DFT (r2SCAN) predicts that tetragonal Ba₃Lu₂Se₆ [No. 139] has a harmonic mean of the directional hole effective masses of 0.564 m_e and a median of the energy distribution of optical transitions of 5.653 eV.
DFT (r2SCAN) predicts that PbMgSeTe [Pmn21] (remark: doubtful) has a harmonic mean of the directional hole effective masses of 1.083 m_e.
DFT (r2SCAN) gives In4GaScN6 [P3] (on the lattice of In4GaAlN6) a harmonic mean of the directional hole effective masses of 0.498 m_e.
DFT (r2SCAN) predicts that monoclinic KRbCd₂Ir₂Cl₁₂ [No. 5] (-1% uniaxial strain along [100]) (remark: doubtful) has a harmonic mean of the directional hole effective masses of 2.976 m_e.
rev-vdW-DF2 gives MoS2 [P-6m2] (at 2 GPa) a harmonic mean of the directional hole effective masses of 0.769 m_e and a median of the energy distribution of optical transitions of 3.913 eV. Experimentally, MoS2 (2H, P63/mmc) at ambient pressure has a hole mass of 0.8 m_e (in the basal plane, 20 K, ARPES).
DFT (PBEsol) predicts that InAlS2 [C2/c] has a harmonic mean of the directional hole effective masses of 0.503 m_e.
rVV10 gives monoclinic C₂H₆Zn [No. 14] (at 2 GPa) (remark: doubtful) a harmonic mean of the directional hole effective masses of 1.923 m_e.
r2SCAN+D3(BJ) gives HfS3 [P21/m] (-1.5% uniaxial strain along [100]) a harmonic mean of the directional hole effective masses of 0.695 m_e, an E_strain of 1.824 meV atom⁻¹ and a stress along the uniaxial loading direction (positive for tension) of -1.881 GPa.